Pd4CuAgSn2 (space group P4/nmm, no. 129), at 8 GPa / GGA-PBEsol / volume: 15.0 A^3/atom
CaSiCl6 (space group Fm-3m) / GGA-PBEsol / volume: 29.5 A^3/atom
Mn6S3SeTe2 (space group Cm, no. 8) / GGA-PBEsol / volume: 24.4 A^3/atom
ZrTi4Se10 (space group P-3m1, no. 164) / r²SCAN+rVV10 / volume: 22.7 A^3/atom
Al8N2P4SbAs (space group Amm2, no. 38), ε_[001] = -1.5%, uniaxial / PET-OMat-S (machine-learned potential) / volume: 18.7 A^3/atom
MoFeIr2 (space group P4/mmm), -1.2% uniaxial strain along [001] / optB86b-vdW / volume: 13.5 A^3/atom
Zr5Fe (space group C2/m) / GGA-PBEsol / volume: 20.0 A^3/atom
LaNbS4 (space group I4_1/a, no. 88) / LDA / volume: 23.3 A^3/atom
Ti3Si5C8 (space group P3m1, no. 156), under biaxial strain of +2% in the (11-20) plane / MACE-MPA-0 (machine-learned potential) / volume: 11.8 A^3/atom
4H-ZnS, ε_[1-100] = -2%, uniaxial / r²SCAN / volume: 19.4 A^3/atom [experimental value: unstrained ZnS (4-layer polytype, P63mc): volume 19.81 Å³/atom (diffraction)]
Ge3Si2C (space group Cm, no. 8), at 6 GPa / GFN1-xTB (tight binding) / volume: 17.8 A^3/atom
Mg4Ge3Se5Te2 (space group R3m, no. 160), under biaxial strain of -1% in the (0001) plane / r²SCAN / volume: 22.5 A^3/atom